We ran r²SCANh on Ag3 K1 La20 S32 (space group I4̄) and found that its magnetization M is 0.00 Bohr magnetons per atom.
We ran r²SCAN+rVV10 on La1 O1 P1 Zn1 (space group P4/nmm) and found that its average volume per atom is 17.9 Å³ per atom.
When the (001) surface of Hf5Sb9 (space group P4/n) (slab: large) is calculated with RPBE, the energy of fluorine adsorption with the revised Perdew–Burke–Ernzerhof (RPBE) functional is -0.832 eV.
When Hf4 N5 U1 (space group R3̄m) is calculated with r²SCAN, the B0 is 255 GPa.
We ran r²SCAN+U on the (010) surface of LiNi3AlO5 (space group Cm) and found that its ionization potential is 5.29 eV.
We ran r²SCAN on the (111) surface of Ca4SnN4 (space group P-1) and found that its E_surf is 1.05 J m-2.
When Li4Zr3S8 (space group P4132) is calculated with HSE, the calculated E_gap is 2.38 eV.
When Bi15Sc16OsO48 (space group P1) is calculated with r²SCAN, the crystallographic density Dx is 7.37 g/cm^3, the ΔE vs. competing phases is 66 meV/atom and the cohesive energy is 5.54 eV per atom.
When sodium aluminum molybdate (NaAlMo₂O₈) (space group C2/c) is calculated with r²SCAN+rVV10, the average volume per atom is 13.6 Å³ per atom. In the lab, it shows a volume of 14.07 Å³/atom (diffraction).
We ran r²SCAN+rVV10 on Ga5 Mn2 Sc1 (space group I4/mmm) and found that its average volume per atom is 15.3 Å³ per atom.
We ran r²SCAN on Mn2 Ni1 Pt1 Sb2 (space group I4̄2d) and found that its average volume per atom is 18.5 Å³ per atom.
When Cr1 O6 Sb1 Th1 (space group P3̄1c) is calculated with r²SCAN+U, the maximum magnetic moment on an individual atom is 2.44 Bohr magnetons, the saturation magnetisation μ_0M_s is 0.00 T and the E(lowest non-FM order) − E(FM) is -3 meV per magnetic atom.
We ran r²SCAN+rVV10 on Os1 Pb15 Te24 (space group P1) and found that its B0 is 29 GPa.
We ran r²SCAN+U+rVV10 on La2MgNiO6 (space group R-3) and found that its smallest splitting between the lowest and next conduction bands near the conduction band minimum is 0.72 eV, its minimum directional electron effective mass is 1.24 m_0, its m*e along the heaviest axis is 1.44 m_0, its abs(Ec↑ − Ec↓) is 0.00 eV, its energy of the next band above the CBM at the same k-point, relative to the CBM is 0.89 eV and its smallest separation ΔE_min to the next band for near-edge hole states is 0.07 eV.
We ran DD-r²SCANH with spin-orbit coupling on As1 P1 Sr2 Zn1 (space group Cmc2₁) and found that its calculated E_gap is 1.44 eV.
When Ag4BeGa3(SO4)8 (space group P1) is calculated with r²SCANh, the average volume per atom is 12.2 Å³ per atom.